DFT results

When Mg3Sb2 (P-3m1) at ambient pressure is measured, the volume is 26.18 Å³/atom (diffraction). We ran revPBE on alpha-magnesium antimonide (pressure: 2 GPa) and found that its average volume per atom is 26 Å^3/atom.
Experiment gives unstrained Na (bcc, Im-3m) a plasma energy of 5.71 eV (optical). We ran GGA-PBE on Na (sodium) [No. 229] (shear strain of +1.12% between the [110] and [001] directions) and found that its DOS within ~0.2 eV of E_F is 0.457 states/eV per atom, its average v_F is 10.73 10⁵ m/s, its direction-averaged Drude plasma frequency is 6.049 eV, its ⟨ρλ⟩ (orientational average) is 13.93 10⁻¹⁶ Ω m², its strain-induced change in total energy is 0.043 meV/atom and its tangential stress is 0.052 GPa.
When the Ti-Ru-Cu compound Ti2RuCu [No. 99] is calculated with PET-OMAD-S (machine-learned potential) (remark: without LO-TO splitting), the top zone-centre optical mode is 298 cm⁻¹.
Experiment gives SrHCl (P4/nmm) a = 4.1, c = 6.961 Å (PbFCl type) and a density of 3.48 g/cm³ (PbClF type, 298 K). We ran GGA-PBEsol on SrHCl (strontium hydride chloride) [No. 129] and found that its length of lattice vector a is 4.057 Å, its c-axis lattice parameter is 6.871 Å, its D_calc is 3.643 g cm⁻³, its avg. NN distance r_NN is 2.655 Å and its average distance from Cl to its 9 nearest neighbors is 3.092 Å.